Simulation summary

Task: estimate the MS2 result for rhombohedral SbI3 in R-3.
Answer: cell volume per atom 44.5 A^3/atom
Measurements on it find a volume of 42.20 Å³/atom (diffraction).

Task: estimate the RPBE result for orthorhombic Al2W3O12.
Answer: lattice parameter a 12.991 Å, unit-cell edge length b 9.256 Å and unit cell dimension c 9.331 Å

Q: What does vdW-DF2 give for Cs2TlAgBr6 in Fm-3m?
A: The cell volume per atom is 38.6 A^3/atom.

Q: What does PBE0 give for filled skutterudite CeRu4P12 (on the r2SCAN structure)?
A: The theoretical energy band gap is 0.78 eV.
Measurements on CeRu4P12 (Im-3) find a band gap of 0.09 eV (filled skutterudite, resistivity).

Q: What does AM05 give for cubic FeGe?
A: The lattice parameter a is 4.587 Å.
Experiment gives it a = 4.698 Å (B20, single crystal).

Q: What does AM05 give for wurtzite MgTe?
A: The E_form is -0.81 eV atom⁻¹.
In the lab, MgTe (P63mc) shows a formation enthalpy of -209.2 kJ/mol, or -1.084 eV/atom (wurtzite, 298 K).

Q: What does HSEsol give for RbTiO(PO4) in Pna21, orthorhombic?
A: The shear modulus (isotropic average) is 58.4 GPa, the effective isotropic Young modulus Y is 145 GPa, the Poisson's ratio (polycrystalline average) is 0.243, the elastic stiffness constant C11 is 176 GPa, the elastic stiffness constant C12 is 46.4 GPa and the elastic stiffness constant C13 is 51.5 GPa.

Task: estimate the vdW-DF2 result for Ba3Ho2P4S16 in Pbcn, orthorhombic.
Answer: lattice parameter a 19.705 Å, unit-cell edge length b 10.549 Å and unit cell dimension c 12.967 Å
In experiments on it, a = 19.088, b = 10.248, c = 12.565 Å (293 K, diffraction, on the paper's own axes).

Q: What does DD-RSH-CAM give for layered LiCoO2 in R-3m (on the r2SCAN+U structure)?
A: The theoretical E_g^dir is 6.90 eV.

Task: estimate the PBE+D3 result for rhombohedral B4C.
Answer: elastic stiffness constant C33 531 GPa, elastic stiffness constant C44 145 GPa and elastic stiffness constant C66 194 GPa

Task: estimate the HSE06+D3 result for rock-salt CaO in Fm-3m, cubic (remark: without LO-TO splitting).
Answer: highest optical phonon frequency at Γ 305 cm-1
Measurements on it find a highest zone-centre phonon of 295 cm⁻¹ (infrared dielectric response).

Q: What does vdW-DF2 give for Au in Fm-3m?
A: The cell volume per atom is 20.5 A^3/atom.
Measurements on it find a volume of 16.88 Å³/atom (293 K, diffraction).